When VCoSi (No. 216) (under biaxial strain of +2.4% in the (001) plane) is calculated with MS2, the mean atomic volume is 13.4 Å³ per atom. Measurements on unstrained VCoSi (Pnma) find a volume of 12.23 Å³/atom (293 K, diffraction).
When TiHg (No. 51) is calculated with LAK, the electronic density of states near the Fermi level (within about 0.2 eV) is 0.494 states/eV per atom, the average Fermi velocity is 4.122 10⁵ m/s, the spin polarization near the Fermi level is 14.43 % and the largest local spin magnetic moment μ_spin is 1.131 μ_B.
We ran r2SCAN+D3(BJ) on SrCa2F6 (No. 162) and found that its min. optical phonon freq. at Γ (imag. as negative) is 52.38 cm-1, its mean clamped-ion dielectric constant is 2.030, its directionally averaged long-wavelength refractive index is 1.425 and its double refraction (ne − no) is -0.036.
When KTlS (P3m1) is calculated with G0W0+BSE, the n at 589 nm including e–h interaction is 2.670.
We ran DFT-r2SCAN on SrPd4O8 (No. 166) and found that its ΔHf is -0.84 eV atom⁻¹.
We ran DFT-HSE06 on NbZrTa2N4 (No. 25) and found that its theoretical bandgap energy is 0.00 eV.
When CuAgB2S4 (No. 82) is calculated with DFT-HSE06, the min. optical phonon freq. at Γ (imag. as negative) is 65.57 cm-1.
When Nb8Al (No. 69) is calculated with DFT-HSE06, the electronic density of states near the Fermi level (within about 0.2 eV) is 0.735 states/eV per atom.